DFT results

hybrid DFT (HSE06) run on KLuS2 (potassium lutetium sulfide) (R-3m) finished: calculated VBM–CBM gap = 3.28 eV [experiment: optical gap 4.03 eV (at room temperature, by photoluminescence excitation, on Eu-doped single-crystalline platelets)]
r²SCANh run on CaBiO2I (Cmcm) finished: calculated VBM–CBM gap = 3.92 eV
r²SCAN+rVV10 run on cubic perovskite cesium calcium chloride finished: calculated VBM–CBM gap = 6.12 eV
DFT-PBEsol run on CsLi2AsS4 (I-42m) finished: calculated VBM–CBM gap = 1.66 eV
r²SCANh run on NaCaP (F-43m) finished: calculated VBM–CBM gap = 2.69 eV
r²SCAN+rVV10 run on Mo5O14Cl2 (Pc) finished: calculated VBM–CBM gap = 2.09 eV
DFT (r2SCAN) run on ordered Zr0.5Ti0.5Fe2 (F-43m) finished: calculated VBM–CBM gap = 0.00 eV
hybrid DFT (HSE06) run on Al3MoO6 (R-3) finished: calculated VBM–CBM gap = 3.22 eV
hybrid DFT (HSE06) run on NaYVO4 (P-421m) finished: calculated VBM–CBM gap = 3.03 eV
hybrid DFT (HSE06) run on HgCdBeP3N7 (R3m) finished: calculated VBM–CBM gap = 0.00 eV
DFT (r2SCAN) run on K3Pt5Ge (Imma) finished: calculated VBM–CBM gap = 0.00 eV
r²SCAN+U+rVV10 run on K2CoO3 (Cmcm) finished: calculated VBM–CBM gap = 1.85 eV
r²SCAN+rVV10 run on Li3PaSe4 (I-43m) finished: calculated VBM–CBM gap = 1.31 eV
DFT (r2SCAN) run on KCa2CuO2Cl3 (P4/nmm) finished: calculated VBM–CBM gap = 0.75 eV
hybrid DFT (HSE06) run on LiBiO2 (C2/c) finished: calculated VBM–CBM gap = 3.34 eV
r²SCAN+rVV10 run on TlAgCdSe2 (Pmc21) finished: calculated VBM–CBM gap = 1.03 eV
hybrid DFT (HSE06) run on K2TlSb (P63/mmc) finished: calculated VBM–CBM gap = 0.00 eV
r²SCAN+U run on Mn2OF3 (Imma) finished: calculated VBM–CBM gap = 0.34 eV
hybrid DFT (HSE06) run on Cu2ICl (P-4m2) finished: calculated VBM–CBM gap = 2.33 eV
hybrid DFT (HSE06) run on CsSrF3 (cesium strontium fluoride) (R-3c) finished: calculated VBM–CBM gap = 8.49 eV
DFT (r2SCAN) run on CaMgPt2 (Fm-3m) finished: calculated VBM–CBM gap = 0.00 eV
hybrid DFT (HSE06) run on BaCdSi4S10 (I-4) finished: calculated VBM–CBM gap = 4.08 eV
hybrid DFT (HSE06) run on CsTlF3 (Fm-3m) finished: calculated VBM–CBM gap = 3.19 eV
DD-RSH-CAM with spin-orbit coupling run on orthorhombic zinc germanium nitride finished: calculated VBM–CBM gap = 3.84 eV [experiment: band gap 3.3 eV (orthorhombic, direct)]
hybrid DFT (HSE06) run on RbK3Pt2C4 (P21/m) finished: calculated VBM–CBM gap = 1.68 eV
an optimally tuned hybrid with spin-orbit coupling run on MgHfF6 (Fm-3m) finished: calculated VBM–CBM gap = 13.35 eV
DFT (r2SCAN) run on Zr2RhH2 (I4/mmm) finished: calculated VBM–CBM gap = 0.00 eV
r²SCAN+rVV10 run on NaCuGe2O6 (Cm) finished: calculated VBM–CBM gap = 1.46 eV
DD-r²SCANH with spin-orbit coupling run on RbKO (P4/nmm) finished: calculated VBM–CBM gap = 4.73 eV
hybrid DFT (HSE06) run on SrIBr (strontium bromide iodide) (P3m1) finished: calculated VBM–CBM gap = 5.13 eV [experiment: SrIBr (Pnma): optical gap 5.7 eV (78 K)]
r²SCAN+rVV10 run on Na3B2Cl9 (P-1) finished: calculated VBM–CBM gap = 3.90 eV
DFT (r2SCAN) run on LiYZnBi2 (P3m1) finished: calculated VBM–CBM gap = 0.18 eV